Calculated properties

calcium lanthanum tantalum oxide (Ca2LaTaO6) (C2/m, No. 12); HSE06 hybrid DFT; calculated band gap Eg: 4.94 eV
ScFe6Sn6 (P6/mmm); r2SCAN meta-GGA; calculated band gap Eg: 0.00 eV
Ba4CaCu2V4F28 (C2); HSE06 hybrid DFT; calculated band gap Eg: 2.03 eV
titanium ruthenium fluoride (TiRuF6) (R-3, No. 148); HSE06 hybrid DFT; calculated band gap Eg: 1.96 eV
Au2Sb3Xe2F19 (P-1); HSE06 hybrid DFT; calculated band gap Eg: 1.39 eV
actinium copper iridium oxide (Ac2CuIrO8) (P-1, No. 2); HSE06 hybrid DFT; calculated band gap Eg: 1.04 eV
bismuth iron oxide (BiFeO3) (R-3c, No. 167); HSE06 hybrid DFT; calculated band gap Eg: 2.68 eV
C20H16N2O (P-1); HSE06 hybrid DFT; calculated band gap Eg: 3.80 eV
Sc2(CN2)3 (C2/m, No. 12); r2SCAN meta-GGA; calculated band gap Eg: 2.06 eV
strontium hafnium sulfide (SrHfS3) (P2_1/m, No. 11); HSE06 hybrid DFT; calculated band gap Eg: 1.82 eV
calcium ruthenium oxide (CaRuO3) (I4/mcm, No. 140); HSE06 hybrid DFT; calculated band gap Eg: 0.00 eV [measured: CaRuO3 (Pnma): band gap = 0 eV (a metal, no gap)]
CsW3Br3Cl4 (P-31c, No. 163); r²SCAN+U+rVV10; calculated band gap Eg: 3.67 eV
intermetallic Sc2ZrCo (Pnma, No. 62); r2SCAN meta-GGA; calculated band gap Eg: 0.00 eV
intermetallic WPd8 (I4/mmm, No. 139); r2SCAN meta-GGA; calculated band gap Eg: 0.00 eV
L12 ScIr3; HSE06 hybrid DFT; calculated band gap Eg: 0.00 eV
Mn3TeO8 (C2/m, No. 12); HSE06 hybrid DFT; calculated band gap Eg: 2.17 eV
SrCaGaGeN (P2_1/m, No. 11); GW (G0W0@HSE06); calculated band gap Eg: 0.83 eV
AgC2N3 (Pnma, No. 62); HSE06 hybrid DFT; calculated band gap Eg: 4.69 eV
YScAl (P-62m); r2SCAN meta-GGA; calculated band gap Eg: 0.00 eV
C7H12INO (P-1, No. 2); HSE06 hybrid DFT; calculated band gap Eg: 4.57 eV
rhodium vanadium telluride (RhV3Te8) (C2/m, No. 12); HSE06 hybrid DFT; calculated band gap Eg: 0.00 eV
WP4O13 (P-1); HSE06 hybrid DFT; calculated band gap Eg: 3.37 eV
Al9Si2O16(BO3) (Cm); r2SCAN meta-GGA; calculated band gap Eg: 5.67 eV
Cs3Ta(O2)4 (I-42m, No. 121); r2SCAN meta-GGA; calculated band gap Eg: 3.90 eV
intermetallic MnRhZn4 (Immm, No. 71); r2SCAN meta-GGA; calculated band gap Eg: 0.00 eV
intermetallic Co3Al (P4/mmm, No. 123); HSE06 hybrid DFT; calculated band gap Eg: 0.00 eV
Na3PO4·3H2O (R3, No. 146); HSE06 hybrid DFT; calculated band gap Eg: 6.59 eV
CaCu3Ge4O12 (Im-3, No. 204); r2SCAN meta-GGA; calculated band gap Eg: 1.88 eV
ordered Ga0.25Al0.75As (P-43m, No. 215); GW (G0W0@r²SCAN); calculated band gap Eg: 2.17 eV [measured: Ga0.25Al0.75As (alloy, F-43m): band gap = 2.0 eV (300 K, indirect, Schottky barrier photoresponse)]
Ti2GeO6 (Ibam); HSE06 hybrid DFT; calculated band gap Eg: 5.67 eV
La2ZnRuO6 (R-3); HSE06 hybrid DFT; calculated band gap Eg: 1.88 eV
lanthanum iron germanide (LaFe4Ge6) (I-42m, No. 121); r2SCAN meta-GGA; calculated band gap Eg: 0.00 eV